Q: What does DFT-r2SCAN give for Zr3Cu3O (Fd-3m)?
A: The elastic shear modulus is 67 GPa and the Young modulus is 177 GPa.

Task: estimate the DFT-r2SCAN result for an IrMo3(111) slab (Pm-3n).
Answer: surface energy per unit area 3.0 J/m^2

Q: What does DFT-r2SCAN give for Al2NiHo (Cmcm)?
A: The elastic shear modulus is 64.9 GPa and the Young modulus is 160 GPa.

Task: estimate the derived from r2SCAN and from the RPA on the volume (on r2SCAN's orbitals) result for α-Li3BN2.
Answer: relative shrinkage in the random-phase approximation (RPA) 0.2 %

Q: What does diffusion Monte Carlo on cohesion (with LDA's fixed nodes) give for BeNaAsO4 (I-4)?
A: The DMC cohesive energy is 4.80 eV per atom.

Q: What does HSE06 without dispersion (on r2SCAN+rVV10's structures) give for C4O2S4 (P2_1/c) (scheme: MBD, parts: molecules)?
A: The HSE06 lattice energy without dispersion correction is -2.2 kJ mol⁻¹.

Q: What does DFT-r2SCAN give for Ti6GaSb (Pm-3)?
A: The magnetic moment per atom is 0.0 μ_B/atom.

Task: estimate the PBEsol+DMFT at 600 K with a fixed double counting result for TlCrS2 (R3m).
Answer: relative DMFT spectral weight of the magnetic ions at the poorer gap edge (taken as 0 for no gap or a gap set by a wide band) 19 %

Q: What does DFT-r2SCAN give for Cs2BaSe2O6 (R-3m)?
A: The elastic shear modulus is 12 GPa and the Young modulus is 32 GPa.

Task: estimate the DFT-r2SCAN result for an Au2Ag5Pd2(-211) slab (P-1).
Answer: electron work function 4.7 eV

Task: estimate the AFQMC on the volume (with the RPA's size correction) result for antifluorite Mg2Si.
Answer: AFQMC atomic volume 21.13 Å3/atom, AFQMC volume correction -0.4 % and B_AFQMC 58 GPa
In experiments on Mg2Si (Fm-3m), the volume is 21.34 Å³/atom (diffraction) and the bulk modulus is 55 GPa.

Task: estimate the diffusion Monte Carlo on cohesion (with LDA's fixed nodes, against r2SCAN+rVV10) result for Al2CS (I-42d).
Answer: DMC correction to E_coh -0.10 eV per atom